DFT results

NbSiC2 (P-4m2) / PET-OMAD-S (machine-learned potential) / volume 12.2 Å³ per atom
Cs2TeI6 (Fm-3m) / PBEsol / volume 43.4 Å³ per atom
blue gold (In2Au), at a pressure of 4 GPa / r2SCAN / volume 22.4 Å³ per atom [measured: In2Au (Fm-3m) at ambient pressure: volume = 22.91 Å³/atom (diffraction)]
BaAlGe (P-6m2) / r2SCAN / volume 28.5 Å³ per atom
rock-salt PbSe / r2SCAN / volume 29.3 Å³ per atom [measured: volume = 28.67 Å³/atom (298 K, diffraction)]
Ti2CS (P63/mmc) / RPBE / volume 12.8 Å³ per atom [measured: volume = 12.49 Å³/atom (diffraction)]
Ag3CuI4 (P-43m) / PBE / volume 34.4 Å³ per atom
B3 ZnO, +1% equibiaxial strain in (001) / PET-OMAD-S+D3(BJ) (machine-learned potential) / volume 11.6 Å³ per atom [measured: unstrained ZnO (P63mc): volume = 11.90 Å³/atom (293 K, diffraction)]
BiAgBa (P63/mmc) / LDA / volume 30.9 Å³ per atom [measured: volume = 32.39 Å³/atom (diffraction)]
HfTaC2 (P4/mmm) / LDA / volume 11.3 Å³ per atom
Al4Sr (I4/mmm) / MACE-MPA-0 (machine-learned potential) / volume 22.1 Å³ per atom
InAl3P4 (I-42m) / LDA / volume 21.1 Å³ per atom
rock-salt LaAs / optB88-vdW / volume 29.9 Å³ per atom [measured: volume = 29.09 Å³/atom (diffraction)]
strontiofluorite (SrF2), -0.8% equibiaxial strain in (001) / LDA / volume 15.2 Å³ per atom [measured: unstrained SrF2 (Fm-3m): volume = 15.54 Å³/atom (diffraction)]
GaSc2C2 (I4/mmm) / PBE / volume 13.9 Å³ per atom
ordered Si0.5Ge0.5 (P-3m1), +2.4% uniaxial deformation along [0001] / r2SCAN / volume 21.7 Å³ per atom
half-Heusler PtYSb, at a pressure of 2 GPa / LDA / volume 22.3 Å³ per atom [measured: PtYSb (F-43m) at ambient pressure: volume = 23.05 Å³/atom (diffraction)]
ZnHgAs (F-43m) / LAK / volume 24.3 Å³ per atom
face-centered cubic K / AM05 / volume 74.2 Å³ per atom [measured: K (Im-3m): volume = 75.62 Å³/atom (diffraction)]
Rb (Im-3m), -1.6% equibiaxial strain in (001) / r2SCAN (remark: doubtful: the k-mesh, or the interpolation on it, may be too coarse) / volume 95.5 Å³ per atom [measured: unstrained Rb (Im-3m): volume = 88.23 Å³/atom (77 K, diffraction)]
FeSi-type GaPt / PBEsol / volume 14.7 Å³ per atom
Al2Ru3Ti (P-3m1) / PW91 / volume 13.9 Å³ per atom
rock-salt CaS (Fm-3m), at a pressure of 1 GPa / PET-OMAD-S (machine-learned potential) / volume 22.0 Å³ per atom [measured: CaS (Fm-3m) at ambient pressure: volume = 23.03 Å³/atom (diffraction)]
α-GaN / PBEsol / volume 11.4 Å³ per atom [measured: volume = 11.52 Å³/atom (diffraction)]
antifluorite Na2Se / PBE / volume 26.6 Å³ per atom [measured: volume = 26.31 Å³/atom (diffraction)]
Al2Cu (Cmcm) / PET-OMAD-S (machine-learned potential) / volume 14.1 Å³ per atom [measured: Al2Cu (I4/mcm): volume = 14.96 Å³/atom (diffraction)]
zinc-blende InP (F-43m), +0.75% uniaxial strain along [001] / Vashishta (force field) / volume 25.3 Å³ per atom [measured: unstrained InP (F-43m): volume = 25.03 Å³/atom (diffraction)]
zinc-blende GaAs (F-43m), +3% biaxial strain in the (001) plane / GFN1-xTB (tight binding) / volume 24.8 Å³ per atom [measured: unstrained GaAs (F-43m): volume = 22.59 Å³/atom (diffraction)]
GaYN2 (P3m1), -3% equibiaxial strain in (0001) / SevenNet-l3i5 (machine-learned potential) / volume 14.7 Å³ per atom
Al2Ti (Cmcm) / PET-OMAD-S (machine-learned potential) / volume 15.8 Å³ per atom [measured: Al2Ti (Cmmm): volume = 16.09 Å³/atom (diffraction)]
β-Sn (I41/amd), +1.5% biaxial strain in the (001) plane / PBE / volume 28.9 Å³ per atom [measured: unstrained Sn (I41/amd): volume = 27.05 Å³/atom (diffraction)]
GaAl3N4 (I-42m) / PBE+D3 / volume 10.8 Å³ per atom